Q: What does r²SCAN+rVV10 give for europium erbium titanium telluride (Eu7Er8TiTe16) (space group R-3m)?
A: The bulk modulus is 55 GPa.

Q: What does HSE06, as a correction to r²SCAN+rVV10 give for the (11-20) surface of CdZn4S5 (space group P3m1)?
A: The ionisation energy by HSE06 is 6.32 eV and the electron affinity by HSE06 at the most stable face is 3.73 eV.

Q: What does r2SCAN give for the (111) surface of Y15RuAu16 (space group Fm-3m)?
A: The surface energy is 0.9 J/m².

Q: What does DD-r²SCANH give for KPrO2 (space group R-3m) (remark: 4f levels left out)?
A: The computed band gap is 6.4 eV.

Q: What does r2SCAN give for Mn5Co6Al (space group Cmmm)?
A: The elongation of the equilibrium shape is 1.03, the flatness of the equilibrium shape is 1, the mean surface energy of the equilibrium shape is 2.384 J/m², the formation energy of a 5 nm particle is 0.015 eV per atom and the sphericity of the equilibrium shape is 0.96.

Task: estimate the r2SCAN result for intermetallic Zr5Zn39 (space group C2/m).
Answer: bulk modulus 105 GPa

Task: estimate the r2SCAN result for lutetium tantalum rhenium oxide (Lu12Ta3ReO28) (space group C2).
Answer: volume 13 Å³ per atom

Task: estimate the r2SCAN result for Ca3(BO3)2 (space group R-3c).
Answer: volume 11 Å³ per atom
When Ca3(BO3)2 (R-3c) is measured, the volume is 11.59 Å³/atom (diffraction).

Task: estimate the G0W0@r²SCAN result for distorted-rutile NbO2 (space group I4_1/a) (start: r²SCAN).
Answer: least direct gap by G0W0 from r2SCAN 1.39 eV and excess of the least direct gap over the band gap by G0W0 from r2SCAN 0.14 eV

Task: estimate the r2SCAN result for eta2-CuAl (space group C2/m).
Answer: volume 14 Å³ per atom
Measurements on it find a volume of 14.03 Å³/atom (diffraction).

Q: What does r2SCAN give for the (100) surface of Rb2HgSnS4 (space group C2)?
A: The surface energy is 0.2 J/m².

Q: What does r²SCAN+rVV10 give for Sc2SeS2 (space group Immm)?
A: The density is 3.44 g/cm³, the energy above competing phases is 16 meV/atom and the cohesive energy is 5.58 eV/atom.